Formula & Symmetry & System & measured & Method & Result \\
\hline
MoNb$_2$V & F$\bar{4}$3m & - & - & LDA & N(E) within ~0.2 eV of E$_F$ 1.110 states/eV per atom; average Fermi velocity 5.206 10⁵ m/s \\
L10 CoPt & P4/mmm & -2% uniaxial strain along [001] & CoPt (P4/mmm): ordered moment = 1.7 μB (for Co, on a powder) & optB88-vdW & N(E) within ~0.2 eV of E$_F$ 1.198 states/eV per atom; average Fermi velocity 3.681 10⁵ m/s; spin polarization near the Fermi level -63.77 %; largest local magnetic moment (spin contribution) 1.831 μB; strain-induced change in total energy 3.576 meV atom⁻¹; uniaxial normal stress (compression negative) -4.041 GPa \\
CoCuW$_2$ & Pmm2 & - & - & r²SCAN & N(E) within ~0.2 eV of E$_F$ 0.727 states/eV per atom; average Fermi velocity 3.540 10⁵ m/s; isotropically averaged Drude plasma energy 4.898 eV; orientationally averaged ρλ figure of merit 8.847 10⁻¹⁶ Ω m² \\
Ni$_4$S$_3$Te & Pm & keeping the Be$_4$TeS$_3$ lattice & - & OFR2 & N(E) within ~0.2 eV of E$_F$ 0.782 states/eV per atom \\
La3FeSb & P4mm & - & - & r²SCAN & N(E) within ~0.2 eV of E$_F$ 0.774 states/eV per atom \\
LiO$_8$ & Cm & - & - & r²SCAN+D3(BJ) & N(E) within ~0.2 eV of E$_F$ 0.267 states/eV per atom \\
Ge$_2$PdYZn & I$\bar{4}$m2 & - & - & GGA-PBEsol & N(E) within ~0.2 eV of E$_F$ 0.202 states/eV per atom; Hill-averaged shear modulus G$_H$ 52.36 GPa; Hill-averaged Young's modulus 135.8 GPa; C11 172.5 GPa; C12 65.66 GPa; C13 84.82 GPa \\
Ag$_2$Al$_2$La & I4/mmm & -0.75% equibiaxial strain in (110) & - & SCAN+rVV10 & N(E) within ~0.2 eV of E$_F$ 0.556 states/eV per atom; strain-induced change in total energy 0.803 meV atom⁻¹; direction-averaged in-plane stress σ$_{ip}$ (positive for tension) -0.837 GPa \\
AlNb$_2$W & Fm$\bar{3}$m & - & - & HSE06 & N(E) within ~0.2 eV of E$_F$ 0.934 states/eV per atom; average Fermi velocity 3.413 10⁵ m/s \\
Cu$_2$GeLi & Fm$\bar{3}$m & - & - & WC & N(E) within ~0.2 eV of E$_F$ 0.233 states/eV per atom; average Fermi velocity 10.75 10⁵ m/s \\
GeRuTi & P$\bar{6}$m2 & - & - & HISS+SOC & N(E) within ~0.2 eV of E$_F$ 0.434 states/eV per atom; average Fermi velocity 4.969 10⁵ m/s \\
AlZnZr & I4mm & - & - & GGA-PBEsol & N(E) within ~0.2 eV of E$_F$ 0.580 states/eV per atom; average Fermi velocity 4.651 10⁵ m/s; Hill-averaged shear modulus G$_H$ 37.98 GPa; Hill-averaged Young's modulus 101.6 GPa; C11 150.6 GPa; C12 83.67 GPa \\